| Crystal | Symmetry | Case | experimental value | Method | Result |
|---|---|---|---|---|---|
| S3ScY | Pnma, orthorhombic | temperature: 300 | - | r2SCAN | lattice thermal conductivity in its best direction at 300 K by the Boltzmann equation in r2SCAN 2.28 W/(m K); mean lattice thermal conductivity with one isotope of each element at 300 K by the Boltzmann equation in r2SCAN 2.07 W/(m K); share of the heat-carrying phonons' scattering that is by four-phonon collisions at 300 K by the Boltzmann equation in r2SCAN 17 %; free path beyond which half of the heat is carried at 300 K by the Boltzmann equation in r2SCAN 7.8 nm |
| NaPZn | F-43m, cubic | - | - | r2SCAN+rVV10 | volume 18 Å³ per atom |
| FO2V | Cc, monoclinic | - | - | PBEsol | calculated least direct gap 1.51 eV |
| La3Te4 | I-43d | - | bulk modulus 50 GPa (experimental value quoted in Table 1) | PBEsol, Reuss's bound at 300 K | Reuss bulk modulus at 300 K by PBEsol 55.1 GPa |
| N2ScTi | R-3m, rhombohedral | - | - | r2SCAN | energy of formation -2.1 eV per atom |
| LiP2SbSe6 | P21, monoclinic | - | - | G0W0 with spin-orbit coupling | calculated band gap 2.2 eV |
| alpha-F2Pb | - | - | formation enthalpy -664 kJ/mol (orthorhombic) | r2SCAN | energy of formation -2.6 eV per atom |
| NaTiO(PO4) | Cc | - | - | HSE06 | calculated least direct gap 4.84 eV |